r²SCAN run on monoclinic CaC₂-III finished: calculated bandgap = 2.6 eV
rVV10 run on Nb₅Ru [P4/mmm], ε_[100] = -0.8%, uniaxial finished: electronic density of states near the Fermi level (within about 0.2 eV) = 0.832 states/eV per atom, energy relative to the unstrained structure = 0.675 meV/atom, uniaxial stress (+ tensile, − compressive) = -1.343 GPa
LDA run on Ag7Al [Fm-3m] finished: electronic density of states near the Fermi level (within about 0.2 eV) = 0.232 states/eV per atom
MS-B86bl run on V₂Co₃ [I4/mmm] finished: V/N = 11 A^3/atom
GGA-PBEsol run on Lu2MoO6 [I-42m] finished: Hill shear modulus = 45.98 GPa, isotropic Young's modulus in the Voigt–Reuss–Hill (VRH) scheme = 124.5 GPa, elastic modulus C11 = 177.3 GPa, elastic modulus C12 = 125.4 GPa, elastic modulus C13 = 110.4 GPa
PBEsol+SOC run on L12 Ni₃Fe, ε_[110] = -1%, uniaxial finished: magnetic moment = 1.2 μB per atom; vs lab value: unstrained Ni3Fe (Pm-3m): saturation moment per atom 1.183 μB (magnetic induction)
GGA-PBEsol run on Pt₄AgTiCu₄ [Pmmm], -3% biaxial strain parallel to (100) finished: V/N = 13 A^3/atom
r2SCAN+D3(BJ) run on ZrSe3 [P21/m], +1.5% biaxial strain in the (001) plane finished: a-axis lattice constant = 5.509 Å, length of lattice vector b = 3.815 Å, cell parameter along the c axis = 9.404 Å, calculated density = 5.561 g cm⁻³, average nearest-neighbor distance = 2.541 Å, shortest Zr–neighbor distance in the first coordination shell = 2.739 Å; vs lab value: ZrSe3 (monoclinic quasi-1D ZrSe3, P21/m): a = 5.415, b = 3.753 Å (300 K, powder XRD, on the paper's own axes)
HISS run on La₂NiZn [Amm2], +3% biaxial strain parallel to (001) finished: frequency of the lowest Γ-point optical mode (negative values denote imaginary frequencies) = 45.19 cm-1
rVV10 run on InGaSb₂Se₂Te₄ [Pm] finished: calculated bandgap = 0.0 eV
GGA-PBEsol run on Pb3ZnSSe3 [Amm2] finished: V/N = 27 A^3/atom
SevenNet-l3i5 (machine-learned potential) run on In4NSb2As [Pm] finished: V/N = 29 A^3/atom
HSE06 run on Sc₄Bi₂AsTe [Cmmm] finished: electronic density of states near the Fermi level (within about 0.4 eV) = 0.314 states/eV per atom, Hill shear modulus = 43.48 GPa, isotropic Young's modulus in the Voigt–Reuss–Hill (VRH) scheme = 108.6 GPa, highest Γ-point phonon frequency of the simulation cell = 259.7 cm-1, alloy formation enthalpy from the Cmmm parent compounds Sc₄Bi₃Te and Sc₄As₃Te = 14.63 meV/atom, ν (Hill average) = 0.249
GW (G₀W₀@r2SCAN) run on AlBiO₃ [C2/m], +2% biaxial strain parallel to (001) finished: calculated minimum direct band gap = 4.778 eV
GGA-PBEsol run on LaMgGa₂Al [I4̄m2] finished: product of resistivity and electron mean free path in the ab plane = 19.63 10⁻¹⁶ Ω m², ρλ along the c-axis = 10.77 10⁻¹⁶ Ω m², ν (Hill average) = 0.238, v_L (polycrystal) = 4.935 km/s, polycrystalline shear wave velocity = 2.893 km/s, Debye temperature Θ_D from the average sound velocity = 346.6 K
Stillinger-Weber (force field) run on CdHgZn₂Te₄ [Cm], ε_[100] = +2%, uniaxial finished: frequency of the lowest Γ-point optical mode (negative values denote imaginary frequencies) = 47.80 cm-1